| Formula | Space group | Case | Theory | Remark | Result | experiment |
|---|---|---|---|---|---|---|
| platinum dialuminide | Fm-3m, No. 225 | same cell size and shape as PtSn2 | rSCAN | - | density of states within about 0.2 eV of the Fermi level 0.445 states/eV per atom; mean Fermi velocity 9.630 10⁵ m/s | - |
| tantalum hafnium carbide (TaHfC2) | P-3m1, No. 164 | - | PET-OMAD-S (machine-learned potential) | - | shear modulus (Hill average) 148.8 GPa; Young's modulus (Hill average) 373.2 GPa; elastic constant C11 446.6 GPa; elastic constant C12 104.6 GPa; elastic constant C13 154.8 GPa; elastic constant C33 586.3 GPa | TaHfC2 (alloy, Fm-3m): Young's modulus = 523.8 GPa |
| calcite-type scandium orthoborate | - | external pressure of 3 GPa | DFT-HSE06 | - | calculated band gap 6.4 eV | - |
| c-boron monoarsenide | - | under biaxial strain of -1.5% in the (001) plane | GFN1-xTB (tight binding) | - | mean electron mass 0.35 m_e | - |
| titanium(III) nitride | - | uniaxial [110] strain of -1.2% | SevenNet-0 (machine-learned potential) | without LO-TO splitting | top optical phonon 509 cm-1 | - |
| Y-Ag-In compound YAg2In | Fm-3m, No. 225 | - | PET-OMAD-S (machine-learned potential) | - | longitudinal speed of sound in a polycrystal 3.688 km/s; transverse speed of sound in a polycrystal 1.734 km/s; elastic Debye temperature 212.9 K | - |
| rock-salt scandium monophosphide | Fm-3m, No. 225 | - | DFT-PBEsol | - | density 3.478 g/cm³; mean distance to the nearest neighbour 2.627 Å; lattice constant a 5.253 Å; mean distance from the Sc site to its 6 nearest neighbours 2.627 Å | density = 3.364 g/cm³ (X-ray), a = 5.312 Å (NaCl type) |
| Ni-Rh-Al compound NiRhAl2 | P4/mmm, No. 123 | same cell size and shape as TiRhAl2 | DFT-PBEsol | - | density of states within about 0.2 eV of the Fermi level 0.370 states/eV per atom; mean Fermi velocity 7.198 10⁵ m/s; largest spin moment on one atom 0.000 μB; Drude plasma energy (mean over directions) 6.205 eV; Drude plasma energy (in the basal plane) 5.060 eV; Drude plasma energy (along c) 8.018 eV | - |